Simulation summary

| Crystal | Space group | System | Functional | Remark | Result | measured |
|---|---|---|---|---|---|---|
| triclinic CuS2C2O6F6 | P-1 | -1% uniaxial strain parallel to [010] | HLE16 | - | largest spin moment on one atom 0.565 μB | - |
| CoPdNi3 | Imm2 | -1.2% uniaxial strain along [001] | MACE-MPA-0 (machine-learned potential) | - | energy relative to the unstrained cell 1.183 meV/atom; uniaxial stress, positive in tension -2.709 GPa | - |
| trigonal PbRh2S6 | P-31m | - | SevenNet-l3i5 (machine-learned potential) | doubtful: it relaxed to a cell whose proportions differ from the given one's by over 8%; without LO-TO splitting | highest zone-center phonon frequency 334 cm-1 | - |
| monoclinic ScGa2AlN4 | Pm | 2 GPa | DFT-PBEsol | - | theoretical band gap 2.84 eV | - |
| trigonal Ca3SeTe2 | P-3m1 | - | AM05 | - | elastic constant C13 28.07 GPa; elastic constant C33 70.11 GPa; elastic constant C44 33.94 GPa; Poisson's ratio (Hill average) 0.233; longitudinal speed of sound in a polycrystal 4.284 km/s; transverse speed of sound in a polycrystal 2.527 km/s | - |
| tetradymite-type Bi2Te2Se | - | ε = +4.5% along [11-20], all other strain components zero | rVV10 | - | theoretical band gap 0.00 eV | unstrained Bi2Te2Se (R-3m): band gap 0.3 eV |
| TaMn4Al3 | P4/mmm | - | hybrid DFT (HSE06) | doubtful; without LO-TO splitting | highest zone-center phonon frequency 275 cm-1 | - |
| alpha-Bi2O3 | P21/c | +3% biaxial strain in the (001) plane | DFT (r2SCAN) | - | volume 17.4 Å³/atom | unstrained Bi2O3 (P21/c): volume 16.47 Å³/atom (diffraction) |
| MgAu2Zn6 | C2/m | - | DFT-PBEsol | - | density of states within about 0.2 eV of the Fermi level 0.271 states/eV per atom | - |
| tetragonal MgLaAgPb2 | I-4m2 | - | DFT (r2SCAN) | - | density of states within about 0.2 eV of the Fermi level 0.587 states/eV per atom | - |
| tetragonal silver gallium sulfide | - | (100) plane strained biaxially by +1.6% | hybrid DFT (HSE06) | - | theoretical smallest direct gap 2.226 eV; hole mass (harmonic mean over directions) 0.567 m_e; energy relative to the unstrained cell 2.171 meV/atom; mean in-plane stress, positive in tension 1.063 GPa | unstrained AgGaS2 (I-42d): band gap 2.73 eV (direct) |
| hexagonal molybdenum phosphide | P6_3/mmc | (0001) plane strained biaxially by -2% | DFT (r2SCAN) | - | lowest optical phonon at the zone centre (negative if imaginary) 170.8 cm⁻¹ | - |
| arsenic triselenide | - | isolated sheet, -1.2% in-plane biaxial strain | rev-vdW-DF2 | - | ionization energy 5.14 eV | - |
| monoclinic MgZn2Cl6 | C2/m | -2.25% biaxial strain parallel to (001), zero out-of-plane strain | r²SCAN+rVV10 | - | energy relative to the unstrained cell 5.632 meV/atom; mean in-plane stress, positive in tension -1.996 GPa | - |
| Lu2Ni4InSi3 | P-4m2 | on the lattice of La2Ni4InSi3 | DFT (r2SCAN) | - | mean distance to the nearest neighbour 2.518 Å; mean distance from the Lu site to its 17 nearest neighbours 3.207 Å | - |
| corundum-type indium sulfide | - | +0.75% uniaxial strain parallel to [0001] | LMBJ | - | theoretical smallest direct gap 1.950 eV | unstrained In2S3 (β, I41/amd): smallest direct gap 2.03 eV (300 K, optical) |
| RhPtAgAl | F-43m | at 5 GPa | TM | - | density of states within about 0.2 eV of the Fermi level 0.596 states/eV per atom; mean Fermi velocity 4.353 10⁵ m/s | - |
| orthorhombic Ag2SbAsSe4 | Imma | - | PET-MAD-S 1.6 (machine-learned potential) | without LO-TO splitting | highest zone-center phonon frequency 178 cm-1 | - |
| monoclinic SnWO5 | C2 | - | MACE-MPA-0 (machine-learned potential) | - | bulk modulus 120 GPa | - |
| rhombohedral CdHg2S2Se | R3m | (0001) plane strained biaxially by -1.5% | GAM | - | energy relative to the unstrained cell 3.719 meV/atom; mean in-plane stress, positive in tension -1.185 GPa | - |
| SrYAgSe3 | Cmcm | +1.5% biaxial strain in the (100) plane, other dimensions held | hybrid DFT (HSE06) | - | theoretical smallest direct gap 2.447 eV | - |
| monoclinic Ag5SbS4 | C2/m | +1% uniaxial strain parallel to [100] | DFT-PBEsol | - | volume 19.3 Å³/atom | unstrained Ag5SbS4 (Cmc21): volume 21.06 Å³/atom (diffraction) |
| gamma-TeO2 | P212121 | -2% uniaxial strain along [001] | rVV10 | doubtful: it relaxed to a cell whose proportions differ from the given one's by over 8% | hole mass (harmonic mean over directions) 2.116 m_e; energy relative to the unstrained cell 0.781 meV/atom; uniaxial stress, positive in tension -0.845 GPa | - |
| hexagonal WTa2S4Se2 | P-6m2 | (0001) plane strained biaxially by -4.5% | r²SCAN+D3(BJ) | - | lattice constant a 3.165 Å; lattice constant c 19.38 Å; density 8.216 g/cm³; mean distance to the nearest neighbour 2.456 Å; shortest distance from Ta to its first shell of neighbours 2.429 Å; longest distance from Ta to its first shell of neighbours 2.433 Å | - |
| orthorhombic Sr2AuAl | Amm2 | - | DFT (r2SCAN) | - | transverse speed of sound in a polycrystal 1.543 km/s; elastic Debye temperature 162.9 K | - |
| triclinic Mg4Sn3GeAs8 | P1 | - | DFT (r2SCAN) | - | formation energy -0.40 eV/atom | - |
| tetragonal K2HgSnSe4 | I-42m | - | DFT (r2SCAN) | - | elastic constant C13 9.33 GPa; elastic constant C33 67.53 GPa; elastic constant C44 9.59 GPa; Poisson's ratio (Hill average) 0.262; longitudinal speed of sound in a polycrystal 2.798 km/s; transverse speed of sound in a polycrystal 1.590 km/s | - |
| tetragonal WMo2Ni2 | I4mm | -2.4% uniaxial strain parallel to [001] | r²SCAN+rVV10 | - | theoretical band gap 0.00 eV | - |
| rhombohedral Zr5Si2C3 | R-3m | - | hybrid DFT (HSE06) | - | density of states within about 0.2 eV of the Fermi level 0.247 states/eV per atom | - |
| orthorhombic lutetium oxide | Cmcm | - | MVS | - | mean electron effective mass 0.65 m_e | - |
| MnCo3Ni2 | Amm2 | - | DFT-PBEsol | - | density of states within about 0.2 eV of the Fermi level 1.404 states/eV per atom; spin polarisation near the Fermi level -6.44 %; largest spin moment on one atom 1.364 μB | - |
| rhombohedral MgCd5ZnTe7 | R3m | -2% uniaxial strain parallel to [11-20] | DFT-PBEsol | - | mean electron effective mass 0.08 m_e | - |